{"compound": "MnPtNi4", "space_group": "#65", "system": "-1.5% uniaxial strain along [100]", "method": "HSE12s", "volume [Å3/atom]": 13}
{"compound": "Mg2Cu3As", "space_group": "#166", "method": "DFT (PBEsol)", "volume [Å3/atom]": 15}
{"compound": "CuInGa4Se8", "space_group": "#111", "method": "DFT (PBEsol)", "volume [Å3/atom]": 24}
{"compound": "Ti3AlC", "space_group": "Pm-3m", "system": "+2.4% biaxial strain in the (001) plane", "method": "WC", "volume [Å3/atom]": 15}
{"compound": "Lu2NBi", "space_group": "#129", "method": "HSE06 hybrid DFT", "volume [Å3/atom]": 22}
{"compound": "Li2O", "space_group": "Fm-3m", "system": "+0.8% uniaxial strain along [110]", "method": "rigid-ion Morse (force field)", "volume [Å3/atom]": 8, "observed": "unstrained Li2O (Fm-3m): volume 8.18 Å³/atom (diffraction)"}
{"compound": "AgAlS2", "space_group": "P3m1", "method": "SCAN+rVV10", "volume [Å3/atom]": 18, "observed": "volume 18.14 Å³/atom (diffraction)"}
{"compound": "Sn3AsO4F3", "space_group": "R3", "method": "SevenNet-0 (machine-learned potential)", "volume [Å3/atom]": 20}
{"compound": "chalcostibite copper antimony disulfide", "method": "BEEF-vdW", "volume [Å3/atom]": 22, "observed": "volume 20.70 Å³/atom (diffraction)"}
{"compound": "RuIr3", "space_group": "I4/mmm", "method": "vdW-DF3-opt2", "volume [Å3/atom]": 14}
{"compound": "CsKS", "space_group": "#216", "method": "r²SCAN+D3(BJ)", "volume [Å3/atom]": 39}
{"compound": "Al2NP", "space_group": "#160", "method": "r²SCAN+D3(BJ)", "volume [Å3/atom]": 15}